{"compound": "Ga2S2Te", "space_group": "I41md, No. 109", "method": "HSE06+D3", "calculated Eg^dir [eV]": 3.12, "crystal density [g/cm3]": 4.49, "energy above the convex hull of competing phases [meV/atom]": -9}
{"compound": "Br2O2TlY", "space_group": "P21/m, No. 11", "method": "hybrid DFT (HSE06)", "calculated Eg^dir [eV]": 2.90}
{"compound": "Au2O6PdTi", "space_group": "C2/m, No. 12", "method": "hybrid DFT (HSE06)", "calculated Eg^dir [eV]": 1.40}
{"compound": "PbZrSi2O8", "space_group": "C2/m", "method": "r²SCAN+rVV10", "calculated Eg^dir [eV]": 2.11}
{"compound": "O4U", "space_group": "I4/mmm, No. 139", "method": "hybrid DFT (HSE06)", "calculated Eg^dir [eV]": 1.90}
{"compound": "Ba2Bi2O5", "space_group": "P21/c, No. 14", "method": "hybrid DFT (HSE06)", "calculated Eg^dir [eV]": 2.96}
{"compound": "Na3YH2O2", "space_group": "R-3m", "method": "hybrid DFT (HSE06)", "calculated Eg^dir [eV]": 5.36}
{"compound": "BaO6SrTi2", "space_group": "R3m, No. 160", "method": "hybrid DFT (HSE06)", "calculated Eg^dir [eV]": 3.72, "lab value": "BaO6SrTi2 (alloy, Pm-3m): smallest direct gap = 3.96 eV (film, optical transmittance)"}
{"compound": "CsCuTeS3", "space_group": "P213", "method": "hybrid DFT (HSE06)", "calculated Eg^dir [eV]": 2.79}
{"compound": "Ag4S4Ti", "space_group": "I-42m, No. 121", "method": "hybrid DFT (HSE06)", "calculated Eg^dir [eV]": 1.86}
{"compound": "Br3GeRb", "space_group": "P21/m, No. 11", "method": "hybrid DFT (HSE06)", "calculated Eg^dir [eV]": 4.07}
{"compound": "GaLiO4Zn2", "space_group": "I-4, No. 82", "method": "hybrid DFT (HSE06)", "calculated Eg^dir [eV]": 3.65}
{"compound": "I2OTh", "space_group": "C2/m, No. 12", "method": "hybrid DFT (HSE06)", "calculated Eg^dir [eV]": 3.47}
{"compound": "Sr3Sb2O3", "space_group": "P63mc", "method": "hybrid DFT (HSE06)", "calculated Eg^dir [eV]": 2.34}
{"compound": "CsNaS", "space_group": "P4/nmm, No. 129", "method": "hybrid DFT (HSE06)", "calculated Eg^dir [eV]": 3.74}
{"compound": "NaAlTe2", "space_group": "I-42d", "method": "hybrid DFT (HSE06)", "calculated Eg^dir [eV]": 3.08}
{"compound": "Cl7Cs3I2Sc2", "space_group": "C2/c, No. 15", "method": "hybrid DFT (HSE06)", "calculated Eg^dir [eV]": 4.50}
{"compound": "AcO4RbTi", "space_group": "P212121, No. 19", "method": "DFT (r2SCAN)", "calculated Eg^dir [eV]": 4.99}
{"compound": "ilmenite-type Cl3MgNa", "method": "hybrid DFT (HSE06)", "calculated Eg^dir [eV]": 6.81}
{"compound": "CuSb2Se4Tl", "space_group": "R3m, No. 160", "method": "hybrid DFT (HSE06)", "calculated Eg^dir [eV]": 0.61}
{"compound": "Pb2NiF6", "space_group": "I4/mmm", "method": "r²SCAN+U", "calculated Eg^dir [eV]": 4.36}
{"compound": "h-MgO", "space_group": "P63/mmc", "method": "DFT (r2SCAN)", "calculated Eg^dir [eV]": 4.09, "lab value": "MgO (Fm-3m): band gap = 7.6 eV"}
{"compound": "Zn3S2F2", "space_group": "I-4m2", "method": "hybrid DFT (HSE06)", "calculated Eg^dir [eV]": 3.69}
{"compound": "Mg2GeSe4", "space_group": "Pnma", "method": "hybrid DFT (HSE06)", "calculated Eg^dir [eV]": 2.55, "lab value": "band gap = 2.02 eV (orthorhombic, single crystal)"}